Calculated properties

NaSbS<sub>3</sub> in R3c
functional: SevenNet-0+D3(BJ) (machine-learned potential)
c<sub>11</sub>: 67.53 GPa
c<sub>12</sub>: 49.39 GPa
c<sub>13</sub>: 33.18 GPa
c<sub>33</sub>: 43.79 GPa
c<sub>44</sub>: 2.33 GPa

ordered ZrSe<sub>0.75</sub>S<sub>0.25</sub> in Pm-3m
functional: PET-OMat-S (machine-learned potential)
c<sub>11</sub>: 252.7 GPa
c<sub>12</sub>: 42.38 GPa
c<sub>44</sub>: -8.85 GPa

ordered CaS<sub>0.5</sub>Se<sub>0.5</sub> in P3m1, in the Cd<sub>2</sub>SSe lattice
functional: SevenNet-0 (machine-learned potential)
c<sub>11</sub>: 69.85 GPa
c<sub>12</sub>: 68.18 GPa
c<sub>13</sub>: 68.42 GPa
c<sub>33</sub>: 47.40 GPa
c<sub>44</sub>: 0.93 GPa

potassium niobium sulfide KNbS<sub>3</sub> in R3m
functional: MACE-MPA-0+D3(BJ) (machine-learned potential)
c<sub>11</sub>: 77.47 GPa
c<sub>12</sub>: 47.35 GPa
c<sub>13</sub>: 34.69 GPa
c<sub>33</sub>: 75.99 GPa
c<sub>44</sub>: -0.80 GPa

tin carbide SnC<sub>7</sub> in R3
functional: GFN1-xTB (tight binding)
c<sub>11</sub>: 233.1 GPa
c<sub>12</sub>: 547.0 GPa
c<sub>13</sub>: 156.2 GPa
c<sub>33</sub>: 919.7 GPa
c<sub>44</sub>: 127.5 GPa

lead cadmium telluride PbCdTe<sub>2</sub> in P3m1
functional: SevenNet-l3i5 (machine-learned potential)
c<sub>11</sub>: 35.30 GPa
c<sub>12</sub>: 21.53 GPa
c<sub>13</sub>: 20.47 GPa
c<sub>33</sub>: 44.27 GPa
c<sub>44</sub>: 0.35 GPa

lithium bismuth oxide LiBiO<sub>3</sub> in R-3
functional: MACE-MPA-0 (machine-learned potential)
c<sub>11</sub>: 149.5 GPa
c<sub>12</sub>: 69.42 GPa
c<sub>13</sub>: 13.40 GPa
c<sub>33</sub>: 71.81 GPa
c<sub>44</sub>: 0.65 GPa

K4PbCS in R3m
functional: PET-OMat-S+D3(BJ) (machine-learned potential)
c<sub>11</sub>: 20.70 GPa
c<sub>12</sub>: 12.52 GPa
c<sub>13</sub>: 4.86 GPa
c<sub>33</sub>: 17.68 GPa
c<sub>44</sub>: -5.82 GPa

Cu<sub>2</sub>OSe in R-3m
functional: SevenNet-l3i5 (machine-learned potential)
c<sub>11</sub>: 149.3 GPa
c<sub>12</sub>: 142.0 GPa
c<sub>13</sub>: 106.2 GPa
c<sub>33</sub>: 171.3 GPa
c<sub>44</sub>: 2.73 GPa

SiCO4 in P4/nbm
functional: MACE-MPA-0 (machine-learned potential)
remark: doubtful: the cell is unstable against strain in DFT
c<sub>11</sub>: 163.7 GPa
c<sub>12</sub>: 755.7 GPa
c<sub>13</sub>: 258.1 GPa
c<sub>33</sub>: 859.0 GPa
c<sub>44</sub>: 119.1 GPa

fcc Co
functional: PBEsol
remark: doubtful
c<sub>11</sub>: 326.0 GPa
c<sub>12</sub>: 192.5 GPa
Poisson's ratio from the Hill-averaged bulk and shear moduli: 0.293
aggregate compressional wave velocity V<sub>P</sub>: 6.421 km/s
measured: C11 225 GPa (298 K), C12 160 GPa (298 K), Poisson's ratio 0.337 (β (fcc), 298 K); Co (hcp, P63/mmc): longitudinal speed of sound 5798 m/s (polycrystal)

BeSc<sub>2</sub>P<sub>2</sub>S in P-6m2
functional: r2SCAN
remark: doubtful: the cell is unstable against strain in DFT
c<sub>11</sub>: 100.1 GPa
c<sub>12</sub>: 43.53 GPa
c<sub>13</sub>: 47.00 GPa
c<sub>33</sub>: 197.2 GPa
c<sub>44</sub>: -34.23 GPa

Ni2Ag3 in P-3m1
functional: PET-OMat-S (machine-learned potential)
c<sub>11</sub>: 131.0 GPa
c<sub>12</sub>: 114.0 GPa
c<sub>13</sub>: 54.98 GPa
c<sub>33</sub>: 192.0 GPa
c<sub>44</sub>: 24.93 GPa

Na2Se in P63/mmc
functional: SevenNet-0 (machine-learned potential)
c<sub>11</sub>: 38.23 GPa
c<sub>12</sub>: 43.47 GPa
c<sub>13</sub>: 13.87 GPa
c<sub>33</sub>: 30.85 GPa
c<sub>44</sub>: 13.57 GPa

Li2O in Pn-3m
functional: RPBE
remark: doubtful: the cell is unstable against strain in DFT
c<sub>11</sub>: 43.93 GPa
c<sub>12</sub>: 48.84 GPa
c<sub>44</sub>: 29.08 GPa

face-centered cubic Mo
functional: LDA
remark: doubtful: the cell is unstable against strain in DFT
c<sub>11</sub>: 140.7 GPa
c<sub>12</sub>: 336.4 GPa
c<sub>44</sub>: 9.93 GPa